Si: silicon with 3 B and 1 Ga added, and 3 Si removed, in charge state −1, structure 73f6d1 was studied in PBEsol, where its energy from the start equals 0.14 eV.

Within r²SCAN, SrTiO3 in R3c is found to have a volume of 12 Å³ per atom. In the lab, SrTiO3 (Pm-3m) shows a volume of 11.91 Å³/atom (diffraction).